## TiSnS2Se2 (P3m1), neutral S vacancy (site 3 of 4), 48-atom cell
r2SCAN+D3(BJ) results
mean outward shift of the defect site's first shell of neighbours: -0.004 Å
largest shift of a host atom: 0.068 Å

## CaRhSiN (P4/nmm)
MACE-MPA-0 (machine-learned potential) results
lowest optical phonon at the zone centre (negative if imaginary): 60.45 cm⁻¹

## Na<sub>2</sub>CaBr<sub>4</sub> (C2/m)
GGA-PBEsol results
shear modulus (Hill average): 6.70 GPa
Young's modulus (Hill average): 17.84 GPa
highest zone-centre vibration of the computed cell: 227.2 cm⁻¹
Poisson's ratio (Hill average): 0.330

## Mg<sub>3</sub>Pd<sub>4</sub>Sb (R-3m)
HSE results
density of states within about 0.4 eV of the Fermi level: 0.223 states/eV per atom

## TaCo<sub>5</sub> (Cmmm), (100) surface plane, 5.3 Å film
GGA-PBEsol results
net moment: 1.0 μB/atom

## Sr<sub>3</sub>Cu<sub>2</sub>Ge<sub>3</sub> (Cmcm), neutral native Ge interstitial, 32-atom cell, from the pure elements
GGA-PBEsol results
remark: doubtful: it relaxed to a cell whose proportions differ from the given one's by over 8%
defect formation energy: 0.2 eV

## ordered BeMg<sub>0.5</sub>Zn<sub>0.5</sub>Ge<sub>2</sub>N<sub>4</sub> (Pm)
r²SCAN results
hole mass (harmonic mean over directions): 0.828 m_e
energy of mixing from BeZnGe2N4 and BeMgGe2N4 in the Ama2 structure: 0.121 meV/atom

## Ti<sub>5</sub>GeSb<sub>2</sub> (C2/c), Si at the Ge position, 1 in 4
SG4 results
density of states within about 0.4 eV of the Fermi level: 0.894 states/eV per atom

## In<sub>2</sub>Ga<sub>5</sub>Sb<sub>7</sub> (I-4m2), Si at the Ga position (site 1 of 3), 1 in 10
PET-MAD-S 1.6 (machine-learned potential) results
substitution energy: 1.1 eV

## Ag2BiSbSe4 (Imma), (110) surface, 14.3 Å film
GGA-PBEsol results
surface energy: 0.3 J/m2

## BaRh<sub>2</sub>B<sub>2</sub> (I4/mmm), (101) surface plane, 3.7 Å film
HSE results
remark: doubtful: it includes the strain energy of another functional's geometry
surface energy: 1.4 J/m2

## ZrNbGa (P4/nmm), (100) surface plane, 3.8 Å film
GGA-PBEsol results
work function: 3.9 eV

## Sc<sub>4</sub>PdGa<sub>3</sub> (P4/mmm), neutral antisite Pd on the Sc sublattice (8-fold site), 32-atom cell, from the pure elements
TM results
remark: doubtful: it includes the strain energy of another functional's geometry
defect formation energy: 0.3 eV

## Nb<sub>3</sub>Ru<sub>4</sub>Ga (R-3m), neutral antisite Nb on the Ga sublattice, 32-atom cell
r²SCAN results
largest shift of a host atom: 0.113 Å

## LaAuCu2 (R3m), (11-20) surface, 6.4 Å film
HSE results
remark: doubtful: it includes the strain energy of another functional's geometry
surface energy: 1.0 J/m2

## Hf<sub>2</sub>Mo<sub>2</sub>C<sub>3</sub>Si (P3m1)
HISS results
density of states within about 0.4 eV of the Fermi level: 0.299 states/eV per atom

## Na<sub>2</sub>PbI<sub>4</sub> (Cmmm)
GGA-PBEsol results
shear modulus (Hill average): 6.60 GPa
Young's modulus (Hill average): 16.56 GPa
Poisson's ratio (Hill average): 0.254

## Cs2AgPbBr3Cl3 (Fmm2)
SevenNet-0 (machine-learned potential) results
volume: 35 Å³/atom

## Rb<sub>2</sub>ZrCl<sub>4</sub>Br<sub>2</sub> (I4/m)
HSE12 results
calculated smallest direct gap: 4.988 eV
experiment: Rb2ZrCl4Br2 (alloy, Fm-3m): optical gap = 3.78 eV (optical band gap)

## SrReF<sub>6</sub> (Fm-3m), (110) surface plane, 9.2 Å film
GGA-PBEsol results
surface energy: 0.5 J/m2

## ScHfTe<sub>4</sub> (P2/m), two-dimensional crystal, 1 layer
vdW-DF-cx results
remark: doubtful: it includes the strain energy of another functional's geometry
energy of formation: -0.8 eV/atom

## Mn<sub>2</sub>Ni<sub>5</sub>Si (Pbam), Mo at the Mn position, 1 in 8
GGA-PBEsol results
density of states within about 0.4 eV of the Fermi level: 0.732 states/eV per atom
spin polarisation near the Fermi level: -16.34 %
net spin moment of the cell: 34.2 μB
largest spin moment on one atom: 3.332 μB

## ordered Zr<sub>2</sub>CTe<sub>0.5</sub>Se<sub>0.5</sub> (P-6m2), (11-20) surface plane, 8.7 Å film
LDA results
density of states within about 0.2 eV of the Fermi level: 0.569 states/eV per atom

## SnSi<sub>5</sub>Ge<sub>8</sub> (Cm)
MACE-MPA-0 (machine-learned potential) results
energy of formation: 0.0 eV/atom

## Sr<sub>5</sub>Pd<sub>2</sub>Ag (Fmmm), neutral Sr-site vacancy (3-fold site), 32-atom cell
HSE results
density of states within about 0.4 eV of the Fermi level: 0.522 states/eV per atom

## TaPt (Pmma), (001) surface plane, 19.9 Å film
MVS results
calculated band gap: 0.0 eV
experiment: bulk TaPt (phase not stated): band gap = 0 eV (a metal, no gap)

## Ta<sub>3</sub>AsP<sub>2</sub> (P-6m2), (11-20) surface plane, 8.3 Å film
r²SCAN results
density of states within about 0.2 eV of the Fermi level: 0.356 states/eV per atom

## NaBaIrH6 (F-43m), neutral Na-on-Ir antisite, 72-atom cell
r²SCAN results
net spin moment of the cell: 2 μB
largest spin moment on one atom: 0.128 μB

## TaMo<sub>7</sub>Ga<sub>4</sub>C<sub>4</sub> (Aem2), far pair
HSE12s results
remark: doubtful: it includes the strain energy of another functional's geometry
interaction energy of the pair (negative for attraction): 0.015 eV

## Au<sub>7</sub>InSn<sub>2</sub>Sb<sub>2</sub> (Fmmm), Ag at the Au position (6-fold site), 1 in 14
GGA-PBEsol results
density of states within about 0.4 eV of the Fermi level: 0.441 states/eV per atom

## MoPt<sub>2</sub> (Immm), (100) surface plane, 8.2 Å film
r²SCAN results
density of states within about 0.2 eV of the Fermi level: 0.731 states/eV per atom

## TiCoSi (P-62m), Pt substituting for Si (next to 3 Co and 6 Ti), 1 in 9
r²SCAN results
substitution energy: 1.4 eV